How well do first-principles methods describe melilite-type Ba2CuGe2O7?

C66. Calculations give 45.9 GPa with r2SCAN and HSE06 and 45.9 GPa with DFT-r2SCAN. Experiment gives 33.56 GPa (single crystal, 1.4 K, ultrasonic pulse-echo).

Néel temperature. Calculations give 6.3 K with DFT-r2SCAN. Experiment gives 3.2 K.

Static dielectric constant. Calculations give 9.55 with r2SCAN and HSE06 and 9.5 with r2SCAN+U, with HSE06's ε∞. In the lab it is 9.43 (polycrystal, 97% dense, Hakki-Coleman resonator).